PET-OMat-S (machine-learned potential) gives V6O in P-31m a lowest zone-center optical phonon frequency (negative if imaginary) of 117.6 cm^-1.
HSE06 gives AgFr4Br3 in Cmmm a theoretical minimum direct band gap of 2.627 eV.
PBEsol gives PbFe5 in P4/mmm (FM) a density of states within about 0.4 eV of the Fermi energy of 0.890 states/eV per atom, a spin polarization around the Fermi energy of -21.81 % and a maximum spin magnetic moment on a single atom of 2.603 Bohr magnetons.
r2SCAN gives CuSrSF in P4/nmm (uniaxially strained by -2.4% along [001]) (remark: doubtful) a hole effective mass (harmonic mean over directions) of 1.037 mₑ.
PET-MAD-S 1.6 (machine-learned potential) predicts that GaAu2Mg in Fm-3m (under biaxial strain of +0.8% in the (001) plane) has a volume per atom of 17.0 Å3/atom. In experiments on unstrained GaAu2Mg (P63/mmc), the volume is 17.91 Å³/atom (297 K, diffraction).
SevenNet-0 (machine-learned potential) predicts that ZnBe3S2Te2 in P3m1 has a formation energy of -0.52 eV/atom.
PBEsol predicts that CaO2 in I41/amd has a structural energy difference relative to the I4/mmm form of 669.9 meV/atom.
r2SCAN predicts that GaBa2Se in Cmcm (shear strain of +1.5% between the [100] and [001] directions) has a density of states within about 0.2 eV of the Fermi energy of 0.625 states/eV per atom, an elastic strain energy of 0.689 meV/atom and a τ of 0.396 GPa.
PBEsol predicts that GaAlPd2Mg6 in Pmm2 (uniaxially strained by +0.5% along [010]) (remark: doubtful) has an elastic strain energy of 0.076 meV/atom.
PBEsol gives ErMg3Te4 in Cmmm a mass per unit volume of 5.734 g/cc, a mean NN distance of 2.969 angstrom, an a of 8.496 angstrom, a b of 12.04 angstrom, a cell parameter along the c axis of 4.250 angstrom and an average distance from the Er site to its 6 nearest neighbors of 3.077 angstrom.
PBEsol gives ordered Mg0.4Hg0.6Te in I-4m2 (under biaxial strain of -0.8% in the (001) plane) a volume per atom of 33.9 Å3/atom.
HSE06 gives AlCa2NS2 in Cmc21 a theoretical minimum direct band gap of 4.378 eV and a hole effective mass (harmonic mean over directions) of 1.645 mₑ.
SevenNet-l3i5 (machine-learned potential) gives C12H12Br12 in P-1 (remark: doubtful: it includes the strain energy of another functional's geometry) a formation energy of -0.03 eV/atom.
MS-B86bl predicts that TiZrAs2Se2 in C2/c has a density of states within about 0.4 eV of the Fermi energy of 0.221 states/eV per atom.
EAM (force field) gives MoTi3 in Cmcm a B0 of 130 GPa.
PBEsol gives Ga6NPAs4 in Pm a volume per atom of 20.0 Å3/atom.
HSE06 gives GeBi2Te4 in R-3m (under uniaxial strain of -3.6% in the [11-20] direction, other dimensions fixed) a theoretical VBM–CBM gap of 0.83 eV. In experiments on unstrained GeBi2Te4 (trigonal, R-3m), the band gap is 0.19 eV.
r2SCAN gives Pd2CuAuZn in Cmcm a formation energy of -0.31 eV/atom.
LDA gives Ta3WS8 in P-6m2 a density of states within about 0.4 eV of the Fermi energy of 0.494 states/eV per atom.
vdW-DF2 gives Cr13CoIr2 in P4/mmm (remark: doubtful) a total magnetic moment per atom of 0.36 μB/atom.
LAK predicts that Ni3Sb in P63/mmc (20 GPa) has a theoretical VBM–CBM gap of 0.00 eV.
PBEsol predicts that Ga3InFe2Se8 in C2 (spins antiparallel between neighbouring (001) planes) has a mass per unit volume of 5.232 g/cc and a mean NN distance of 2.419 angstrom.
HSE06 predicts that YLaP2 in R-3m has a theoretical VBM–CBM gap of 0.00 eV.
r2SCAN gives CdMgSSe in R3m (uniaxially strained by -0.75% along [0001]) a volume per atom of 25.7 Å3/atom.
HLE16 gives orthorhombic AlKO2 (remark: doubtful) a hole effective mass (harmonic mean over directions) of 4.628 mₑ.
r2SCAN predicts that LuY2La3O9 in P3m1 (under biaxial strain of -1.5% in the (10-10) plane) (remark: doubtful) has a hole effective mass (harmonic mean over directions) of 4.038 mₑ.
optB88-vdW gives In2Cu2Pd in R-3m a density of states within about 0.2 eV of the Fermi energy of 0.284 states/eV per atom.
HSE06 predicts that InNiAuAg in P3m1 has a B0 of 102 GPa.
PBEsol predicts that Ce2PdIn8 in P4/mmm (-1.5% uniaxial strain along [100]) has a cell parameter along the c axis of 12.09 angstrom, a mass per unit volume of 8.385 g/cc, a mean NN distance of 3.007 angstrom, a minimum first-shell coordination distance d_min of In of 2.745 angstrom, a longest In–X distance (X = first-shell neighbor) of 3.283 angstrom and a mean transverse normal strain of 0.402 %. Experimentally, unstrained Ce2PdIn8 (P4/mmm) has a = 4.695, c = 12.21 Å (powder X-ray diffraction).
HSE06 gives AlB5N4P2 in P-6m2 (remark: doubtful: it includes the strain energy of another functional's geometry) a formation energy of -0.07 eV/atom.
WC predicts that CrCsTe2 in R3m has a theoretical VBM–CBM gap of 0.62 eV.
rev-vdW-DF2 predicts that Sn4NbS8Se2 in P3m1 has a volume per atom of 22.8 Å3/atom.